DFT results

Task: estimate the HSE06+D3(BJ) result for PtTeSe₂S₂ (space group P1, #1).
Answer: average volume per atom 21.6 A^3/atom

Q: What does TPSS give for Ca₄Cd₂AsPSb₂ (space group Cm, #8)?
A: The average volume per atom is 27.6 A^3/atom.

Q: What does MACE-MPA-0 (machine-learned potential) give for Bi₂SbTe (space group R3̄m, #166)?
A: The average volume per atom is 33.4 A^3/atom.

Task: estimate the r2SCAN result for RhCu₅ (space group Cmmm, #65).
Answer: average volume per atom 11.9 A^3/atom

Q: What does PET-OMAD-S (machine-learned potential) give for Cu₄AuSn (space group C2, #5)?
A: The average volume per atom is 14.0 A^3/atom.

Q: What does PBEsol give for LaTl₅Te₄ (space group C2/m, #12)?
A: The average volume per atom is 35.6 A^3/atom.

Q: What does PBEsol give for Cs2K2TeSe (space group Imma)?
A: The average volume per atom is 41.9 A^3/atom.

Q: What does PBEsol give for Ta₅Mo (space group P4/mmm, #123)?
A: The average volume per atom is 17.2 A^3/atom.

Task: estimate the r2SCAN result for Sr₃PSb (space group Pmmn, #59).
Answer: average volume per atom 34.5 A^3/atom

Q: What does PBEsol give for KTlO₂ (space group R3̄m, #166)?
A: The average volume per atom is 15.6 A^3/atom.

Q: What does MACE-MPA-0 (machine-learned potential) give for Ba3Cu2O6 (space group I4/mmm)?
A: The average volume per atom is 15.8 A^3/atom.

Task: estimate the r2SCAN result for Ga₂Sc₃InN₆ (space group P1, #1).
Answer: average volume per atom 13.6 A^3/atom

Q: What does HISS give for Y8Co3IrPd2 (space group Pm)?
A: The average volume per atom is 21.9 A^3/atom.

Q: What does GFN1-xTB (tight binding) give for W₃S₂ (space group I4/mmm, #139)?
A: The average volume per atom is 16.5 A^3/atom.

Q: What does HSE06 give for BeHg₃S₄ (space group I4̄2m, #121)?
A: The average volume per atom is 22.3 A^3/atom.

Task: estimate the PBEsol result for TiTaWAl (space group F4̄3m, #216).
Answer: average volume per atom 16.1 A^3/atom

Q: What does r2SCAN give for HfZrSe₂H₄ (space group Pm, #6)?
A: The average volume per atom is 12.2 A^3/atom.

Q: What does r2SCAN give for Ti₂Sn (space group P6₃/mmc, #194)?
A: The average volume per atom is 18.2 A^3/atom.
Experiment gives Ti2Sn (P63/mmc) a volume of 17.81 Å³/atom (diffraction).

Task: estimate the r2SCAN+D3(BJ) result for LaH2I (space group R-3m).
Answer: average volume per atom 20.8 A^3/atom

Task: estimate the PET-OMAD-S (machine-learned potential) result for Ir₆Al₂B (space group Fm3̄m, #225).
Answer: average volume per atom 13.4 A^3/atom

Task: estimate the PBEsol result for TaTi₂C₃ (space group P3̄m1, #164).
Answer: average volume per atom 10.3 A^3/atom

Task: estimate the LDA result for In3Al4P2As5 (space group Cm).
Answer: average volume per atom 23.7 A^3/atom

Q: What does PET-OMat-S (machine-learned potential) give for Cs₄CrSe₂S₂ (space group C2, #5)?
A: The average volume per atom is 40.3 A^3/atom.

Task: estimate the SevenNet-l3i5 (machine-learned potential) result for Sc2Zr2Ti3MnP4 (space group Cmm2).
Answer: average volume per atom 16.1 A^3/atom

Task: estimate the HSE06 result for LiAgAl₂Se₄ (space group I4̄, #82).
Answer: average volume per atom 23.9 A^3/atom

Task: estimate the PBEsol result for V6MoMn (space group P4/mmm).
Answer: average volume per atom 12.8 A^3/atom

Task: estimate the PBEsol result for Os₂Sb₂TeS (space group P1̄, #2).
Answer: average volume per atom 20.3 A^3/atom

Q: What does PBEsol give for CuAg3Cd2Ge2S2Te6 (space group P1)?
A: The average volume per atom is 27.8 A^3/atom.

Task: estimate the MACE-MPA-0 (machine-learned potential) result for TaNbFe₂Co₂Ga₂ (space group P4̄m2, #115).
Answer: average volume per atom 13.1 A^3/atom

Q: What does MACE-MPA-0 (machine-learned potential) give for La2Co2PbGe3Si2 (space group C2)?
A: The average volume per atom is 19.5 A^3/atom.

Q: What does HSE06+D3(BJ) give for HfTe₂Se (space group Pm, #6)?
A: The average volume per atom is 25.7 A^3/atom.

Task: estimate the MACE-MPA-0 (machine-learned potential) result for Cu3Nb2O8 (space group P-1) (remark: not the ground state).
Answer: average volume per atom 12.2 A^3/atom